Calculated properties

When Ir₂Sb in Fm3̄m is calculated with GGA-PBE, the formation energy is 0.4 eV per atom.

When ZrMo₅N₆ in C2/m ((001) biaxial strain, ε∥ = +1.6%, ε⊥ = 0) is calculated with GGA-PBEsol, the density of states within about 0.4 eV of the Fermi level is 0.410 states/eV per atom, the energy relative to the unstrained cell is 11.66 meV/atom and the mean in-plane stress, positive in tension is 11.40 GPa.

When Ta₃NbO₁₀ in Pm is calculated with LDA, the calculated band gap is 1.6 eV.

We ran PBE0@PBE on Ge₃SiO₈ in P2 (+0.5% (001) biaxial strain) and found that its calculated band gap is 5.2 eV.

When NbWMo₂S₈ in P3m1 (+2% (0001) biaxial strain) is calculated with PBE+D3(BJ), the lattice constant a is 3.250 Å, the lattice constant c is 23.88 Å, the density is 5.514 g/cm³, the mean distance to the nearest neighbour is 2.431 Å, the shortest distance from W to its first shell of neighbours is 2.427 Å and the longest distance from W to its first shell of neighbours is 2.427 Å.

When Na2AgI3 in P-3m1 is calculated with r²SCAN, the formation energy is -1.2 eV per atom.

When Hf₂TiVO₈ in C2/m (-1.6% (001) biaxial strain) is calculated with GGA-PBEsol, the lattice constant a is 9.184 Å, the lattice constant b is 6.072 Å, the lattice constant c is 4.760 Å, the density is 7.303 g/cm³, the mean distance to the nearest neighbour is 1.954 Å and the shortest distance from O to its first shell of neighbours is 1.912 Å.

When Hf₂Zr₂Ti₃N₇ in R3m (-0.75% (0001) biaxial strain) is calculated with LDA, the density of states within about 0.4 eV of the Fermi level is 0.343 states/eV per atom, the energy relative to the unstrained cell is 1.938 meV/atom and the mean in-plane stress, positive in tension is -3.899 GPa.

When Sr2TiMnO6 in Fm-3m is calculated with GGA-PBEsol (remark: not the ground state), the calculated band gap is 0.8 eV.

When beta-Ti is calculated with GFN1-xTB (tight binding) (remark: doubtful: the cell is unstable against strain in DFT), the elastic constant C11 is 105.6 GPa, the elastic constant C12 is 147.5 GPa and the elastic constant C44 is 92.43 GPa.

We ran HSE06@PBE on ZrSnS₃Se in P3m1 (-0.75% (0001) biaxial strain) and found that its calculated band gap is 1.2 eV.

We ran HSE06@PBE on PbAsO₃ in Fm3̄m and found that its calculated band gap is 1.2 eV.

When In5N2As3 in C2 is calculated with HSE, the calculated band gap is 0.0 eV.

When L12 LaSn₃ in Pm3̄m is calculated with GGA-PBE, the lowest optical phonon at the zone centre (negative if imaginary) is 52.14 cm⁻¹.

We ran PBE0@PBE on SnS₂ in Fd3̄m and found that its calculated smallest direct gap is 2.835 eV. Experiment gives SnS2 (CdI2 type, P-3m1) a smallest direct gap of 2.88 eV (single crystal, forbidden direct transitions, optical absorption).

When Cd3S2Se in P3m1 (-3% biaxial strain in the (10-10) plane) is calculated with optB88-vdW, the calculated band gap is 0.7 eV.

When a sheet of GaSe is calculated with r²SCAN, the ionization energy is 6.1 eV.

We ran GGA-PBEsol on CsKAs₂F₁₂ in P1̄ and found that its lattice constant a is 5.080 Å, its lattice constant b is 5.085 Å, its lattice constant c is 10.31 Å, its density is 3.535 g/cm³ and its mean distance to the nearest neighbour is 1.909 Å.

When CdB₂I₈ in P3̄m1 (with the lattice vectors of MgB₂I₈) is calculated with HSE06@PBE, the calculated smallest direct gap is 1.281 eV.

When 9R-BaMnO3 in R-3m is calculated with GGA-PBEsol (remark: not the ground state), the largest spin moment on one atom is 2.658 μB and the energy relative to the P63mc structure is -17.49 meV/atom. Experiment gives BaMnO3 (P63/mmc) an ordered moment of 1.31 μB (for Mn, 1.7 K, neutron powder diffraction).

We ran PET-OMat-S (machine-learned potential) on ZrSiO4 in C2 (at 4 GPa) and found that its volume is 14 Å³ per atom. When ZrSiO4 (I41/amd) at ambient pressure is measured, the volume is 10.94 Å³/atom (diffraction).

We ran PET-OMat-S (machine-learned potential) on Ti5Co11 in P4mm (-0.8% biaxial strain in the (100) plane) and found that its volume is 12 Å³ per atom.

When SnGeS₂ in P4/mmm is calculated with LDA, the formation energy is -0.4 eV per atom.

We ran r²SCAN on Al2BiAs in P-4m2 and found that its hole mass (harmonic mean over directions) is 0.129 m_e.

We ran PET-OMat-S (machine-learned potential) on SrCaRu2O6 in Fm-3m (remark: without LO-TO splitting) and found that its highest zone-center phonon is 705 cm⁻¹.

When InAl3P4 in R3m (+0.75% biaxial strain in the (10-10) plane) is calculated with PET-MAD-S 1.6+D3(BJ) (machine-learned potential), the energy relative to the unstrained cell is 1.250 meV/atom and the mean in-plane stress, positive in tension is 1.179 GPa.

When η-Hf₃N₂ (-1% (0001) biaxial strain) is calculated with r²SCAN, the calculated band gap is 0.0 eV.

We ran GGA-PBEsol on LaYTi₂O₆ in P4/mmm and found that its density is 5.993 g/cm³, its mean distance to the nearest neighbour is 2.088 Å, its lattice constant a is 3.875 Å, its lattice constant c is 7.740 Å and its mean distance from the Ti site to its 6 nearest neighbours is 1.937 Å.

When Ba2TiSiO6 in Fm-3m is calculated with MACE-MPA-0+D3(BJ) (machine-learned potential), the longitudinal speed of sound in a polycrystal is 7.576 km/s, the transverse speed of sound in a polycrystal is 4.442 km/s and the elastic Debye temperature is 643.4 K.

We ran SevenNet-0+D3(BJ) (machine-learned potential) on Sn₃SSe₅ in P3m1 and found that its bulk modulus is 40 GPa.

We ran rigid-ion Morse (force field) on Ba2TiSnO6 in P4/mmm (+3% biaxial strain in the (001) plane, other dimensions held) and found that its energy relative to the unstrained cell is 24.19 meV/atom and its mean in-plane stress, positive in tension is 8.854 GPa.

We ran GGA-PBEsol on cubic RbCdF3 in Pm-3m and found that its volume is 17 Å³ per atom.